hexagonal lithium peroxide (space group P6_3/mmc, #194)
functional: DD-r²SCANH
calculated smallest direct gap: 6.609 eV
median energy of the optical transitions: 15.18 eV
observed: optical gap = 3.0 eV (powder, 295 K, UV/Vis diffuse reflectance)

C26H17F2NO4 (space group P-1, #2), P = 2 GPa
functional: r²SCAN+D3(BJ)
calculated smallest direct gap: 2.972 eV

tristrontium aluminate (space group R-3c, #167)
functional: DD-r²SCANH
calculated smallest direct gap: 5.586 eV
observed: Sr3Al2O6 (Pa-3): band gap = 6.3 eV

BaScGeF (space group P4/nmm, #129), in the unit cell of BaAlGeF
functional: HSE06 hybrid DFT
remark: doubtful
calculated smallest direct gap: 0.498 eV

C22H32Se4 (space group P-1, #2), in the unit cell of C22H32S4
functional: HSE06+D3(BJ)
calculated smallest direct gap: 2.427 eV
hole mass (harmonic mean over directions): 1.380 m_e

TiGeO4 (space group I-4m2, #119), in the unit cell of TiVO4
functional: MS0
calculated smallest direct gap: 3.195 eV

PdSiSe (space group Pca2_1, #29)
functional: HSE06 hybrid DFT
calculated smallest direct gap: 0.878 eV

RbTaBr6 (space group R-3m, #166), in the unit cell of RbTaCl6
functional: HSEsol
calculated smallest direct gap: 2.761 eV

orthorhombic tin selenide (space group Pnma, #62), uniaxially strained by -0.75% along [001]
functional: r²SCANh
calculated smallest direct gap: 1.537 eV
observed: unstrained SnSe (orthorhombic layered Pmcn, Pnma): smallest direct gap = 1.05 eV (300 K, polarised white-light reflection/transmission)

C10F4N4S4 (space group P21/c), on the lattice of C10H4N4S4
functional: DFT-LDA
calculated smallest direct gap: 1.233 eV

W3MoO12 (space group I4mm)
functional: DFT (PBEsol)
calculated smallest direct gap: 0.319 eV

C4S6 (space group P2_1/c, #14)
functional: HSE06+D3
calculated smallest direct gap: 2.549 eV

MgAgAlTe3 (space group Cm)
functional: r2SCAN meta-GGA
calculated smallest direct gap: 1.264 eV

tetragonal lead tungstate
functional: DFT (PBEsol)
calculated smallest direct gap: 3.193 eV
observed: band gap = 4.7 eV (thermoluminescence and photocurrent)

ordered In0.5Al0.5As0.5Sb0.5 (space group Pmc2_1, #26)
functional: HSE06 hybrid DFT
calculated smallest direct gap: 0.902 eV

Pb4CdS4Se (space group R3m)
functional: HSE06 hybrid DFT
calculated smallest direct gap: 1.013 eV